Simulation summary

Na3Bi (sodium bismuthide) in Fm-3m, No. 225 by SevenNet-l3i5+D3(BJ) (machine-learned potential) => mean atomic volume 25.9 Å3/atom
In1 Mn1 O8 V2 in C2/m, No. 12 by LDA => mean atomic volume 12.1 Å3/atom
gamma-LiFeO2 in I41/amd by PBE (remark: not the ground state) => mean atomic volume 8.5 Å3/atom
Al1 N6 Sc4 Y1 in Cm, No. 8 by MACE-MPA-0 (machine-learned potential) => mean atomic volume 11.7 Å3/atom
CaMg3Se4 in Pm-3m by r2SCAN => mean atomic volume 22.0 Å3/atom
defect chalcopyrite CdIn2Se4 in I-4 by r2SCAN => mean atomic volume 29.4 Å3/atom
Nb1 O8 Ta2 Ti1 in C2/m, No. 12 by SevenNet-0 (machine-learned potential) => mean atomic volume 11.8 Å3/atom
Ge1 O4 Sn1 in I41md, No. 109 by MACE-MPA-0+D3(BJ) (machine-learned potential) => mean atomic volume 11.0 Å3/atom
Li2TiO3 (lithium metatitanate) in C2/c, No. 15 by rigid-ion Morse (force field) => mean atomic volume 8.9 Å3/atom
Hg1 O8 Se2 Zn1 in Pm, No. 6 by SevenNet-l3i5 (machine-learned potential) => mean atomic volume 13.9 Å3/atom
O3 Rb2 Sn2 in R-3m, No. 166 by LDA => mean atomic volume 21.5 Å3/atom [expt.: volume 23.07 Å³/atom (diffraction)]
Ca3 I8 Pb1 in P-3m1, No. 164 by r²SCAN+rVV10 => mean atomic volume 40.8 Å3/atom